First-principles data

| Formula | Symmetry | Functional | Result | measured |
|---|---|---|---|---|
| Sr$_{14}$O$_{30}$ | P-1, no. 2 | r2SCAN | computed band gap E$_{g}$ 0.7 eV | - |
| MnPtO3 | R-3 | r²SCAN+U | computed smallest direct gap 1.67 eV | - |
| AlPt$_{3}$Y$_{2}$ | R-3m, no. 166 | r2SCAN | density 11.83 g/cm3; E$_{coh}$ 6.06 eV atom⁻¹; DOS at E$_{F}$ 0.489 per eV per atom | - |
| Y2SeS | R-3m | PBE | volume per atom 23 Å³ per atom | - |
| Cr$_{3}$Co$_{2}$Li$_{5}$O$_{10}$ | P-1, no. 2 | PBE | total magnetic moment per atom 0.1 μB per atom | - |
| LuKI$_{4}$ | P2/c, no. 13 | HSEsol | total magnetic moment per atom 0.0 μB per atom | - |
| WF$_{4}$ (tungsten tetrafluoride) | Fmmm, no. 69 | r²SCAN+U+rVV10 | total magnetic moment per atom 0.0 μB per atom | - |
| LaCd3As3 | P63/mmc | HSE06 | computed band gap E$_{g}$ 0.9 eV | - |
| Ru$_{7}$U$_{4}$Sb$_{6}$ | Im-3m, no. 229 | PBE | total magnetic moment per atom 0.0 μB per atom | - |
| FeS (iron(II) sulfide) | I-4m2, no. 119 | r²SCAN+rVV10 | G-modulus 21 GPa; Young's modulus of elasticity 57 GPa | - |
| RhAsSe$_{3}$ | R-3, no. 148 | HSE06 | computed smallest direct gap 0.29 eV | - |
| CoCsF$_{4}$ | P-62m, no. 189 | r²SCAN+U | density 4.34 g/cm3 | - |
| SrCo(BO3)2 | R-3 | r²SCAN+U | density 4.10 g/cm3; decomposition energy ΔE$_{d}$ (compound minus competing phases) 105 meV atom⁻¹ | - |
| CaBr$_{2}$·6H$_{2}$O | P321, no. 150 | r²SCAN+D3 | volume per atom 10 Å³ per atom | volume = 11.04 Å³/atom (diffraction) |
| VLiI$_{3}$ | R3c, no. 161 | PBE | computed smallest direct gap 0.76 eV | - |
| Cs2OsO4Cl2 | C2 | r²SCAN+rVV10 | density 4.07 g/cm3; decomposition energy ΔE$_{d}$ (compound minus competing phases) 47 meV atom⁻¹; E$_{coh}$ 4.25 eV atom⁻¹ | - |